Calculated properties

We ran PET-OMat-S (machine-learned potential) on Mg substituting for In (site 3 of 4) in In3AsSb2 (P-4m2) (1 in 12) and found that its substitution energy is -0.02 eV.
When ScHfN2 (R-3m) is calculated with DFT-PBEsol, the Debye temperature from elastic constants is 654.6 K.
We ran DFT-r2SCAN on O replacing N (site 1 of 2) in yttrium zirconium nitride Y5ZrN6 (C2/m, monoclinic) (on 1 of 18 sublattice sites) and found that its lattice constant a is 5.917 angstrom, its unit-cell edge length b is 10.23 angstrom, its cell length c is 5.911 angstrom, its doped-site bond distance d_avg, averaged over the 6 nearest neighbours is 2.453 angstrom and its per-atom volume change ΔV/V0 is -0.255 %.
We ran DFT-PBEsol on the Ta-Al compound Ta3Al (Cmcm, orthorhombic) and found that its cell volume per atom is 17.0 A^3/atom.
When a (001)-oriented film of Ta-W compound Ta2W (around 10 angstroms thick, outermost tantalum swapped out for vanadium) is calculated with DFT (LDA), the electron work function is 3.96 eV.
When the (11-20) face of Ag-Al compound Ag3Al4 (R-3m, rhombohedral) (thickness t = 7.4 Å) is calculated with DFT-PBEsol (remark: doubtful), the N(E) within ~0.2 eV of EF is 0.446 states/eV per atom.
We ran HSE12s on the Zr-Pt-Pd compound Zr6PtPd (I4/mmm, tetragonal) and found that its calculated bandgap energy is 0.00 eV.
We ran LAK on the titanium palladium germanide TiPdGe (P-62m, hexagonal) and found that its N(E) within ~0.4 eV of EF is 0.551 states/eV per atom.
We ran DFT-r2SCAN on the barium gold germanide BaAu6Ge (R-3m, rhombohedral) and found that its calculated bandgap energy is 0.00 eV.
We ran DFT-HSE06 on a (110)-oriented film of potassium lithium tin telluride K2Li2SnTe4 (roughly 9 angstroms thick, using the ordered phase's crystallographic axes, outermost tellurium atoms replaced by selenium) and found that its VBM depth below vacuum is 6.00 eV.
We ran DFT (LDA) on In substituting for Ge in Ag2GeSSe2 (Cmc21) (1 in 6) (remark: doubtful: it includes the strain energy of another functional's geometry) and found that its substitution energy is -0.45 eV.
We ran DFT-PBEsol on the (010) face of double perovskite Sr2YTaO6 (thickness t = 8.8 Å) and found that its calculated lowest direct band-gap energy E_dir is 3.514 eV. Experimentally, bulk Sr2YTaO6 (P21/c) has a band gap of 4.7 eV (powder, diffuse reflectance).